compound; space group; case; experiment; theory; remark; result
In3Al2Sb5; I-4m2; -; -; r2SCAN+D4; -; calculated Eg^dir 0.766 eV
Al2TeSe4; I4/m; +2% biaxial strain in the (001) plane; -; hybrid DFT (HSE06); -; calculated Eg^dir 2.634 eV
AgCuIn2Te4; I-4; at 2 GPa; -; OFR2; -; calculated Eg^dir 0.376 eV
CaTl2GeSe4; I-42m; -; -; r2SCAN+rVV10; -; calculated Eg^dir 1.030 eV
SnS2; Fd-3m; +5.4% shear strain between [001] and [110]; unstrained SnS2 (CdI2 type (C6), P-3m1): smallest direct gap 2.88 eV (direct transition, optical absorption); PBEsol+D3; -; calculated Eg^dir 0.996 eV
KLi2Sb; R3m; -; -; M08-HX; -; calculated Eg^dir 2.370 eV
InScGaAl2N5; Cm; -; -; AK13; -; calculated Eg^dir 2.883 eV
ordered Ge2.5Si0.5N4; R-3m; -; -; B3PW91; -; calculated Eg^dir 3.848 eV
Tl3TeBr; C2/m; +3% biaxial strain in the (100) plane; -; evGW@r2SCAN; -; calculated Eg^dir 1.275 eV
Sr2Ga2Al2TeS7; Cm; +2.4% uniaxial strain along [100], other dimensions held; -; hybrid DFT (HSE06); -; calculated Eg^dir 3.799 eV
Na4TlI5; Immm; -; -; B3PW91; -; calculated Eg^dir 4.269 eV
CdZn2O3; P31m; -; -; DFT (LDA); -; calculated Eg^dir 0.161 eV
ordered GaP0.8Sb0.2; I-4; on the lattice of In5P4Sb; -; hybrid DFT (HSE06); -; calculated Eg^dir 0.324 eV
KHgBiBr3Cl3; P1; -; -; DFT (LDA); -; calculated Eg^dir 2.650 eV
magnesium metastannate (MgSnO3); P21/m; +1.5% biaxial strain in the (001) plane; -; rVV10; -; calculated Eg^dir 1.463 eV
B5N2As3; Imm2; -; -; rev-vdW-DF2; doubtful: the gap is so narrow that the bands may be crossed or inverted; calculated Eg^dir 0.201 eV
Ag3TaSSe3; R3m; -; -; hybrid DFT (HSE06); -; "calculated Eg^dir 3.032 eV; mh* (harmonic average over directions) 0.667 m0"
ordered MgS0.5Te0.5; R3m; -; -; GW (G0W0 from r2SCAN); -; calculated Eg^dir 3.093 eV
BP; P-6m2; -3% uniaxial strain along [1-100]; BP (F-43m): smallest direct gap 4.25 eV (film, photo- and electroreflectance); HISS; -; calculated Eg^dir 1.400 eV
BeHgS2; Cm; +0.75% biaxial strain in the (001) plane; -; hybrid DFT (HSE06); -; calculated Eg^dir 2.087 eV
InAlPSb; Pmm2; at 3 GPa; -; PBEsol+D3; -; calculated Eg^dir 0.456 eV
Pb3SnSe3Te; R3m; -3% biaxial strain in the (0001) plane; -; B1WC; doubtful: the result may owe much to the strain of another method's geometry; calculated Eg^dir 0.529 eV
InGa2P2As; I-4m2; -; -; BEEF-vdW; -; calculated Eg^dir 0.484 eV
Sc2HfZrN2O4; C2; -; -; DD-RSH-CAM+SOC; -; calculated Eg^dir 4.605 eV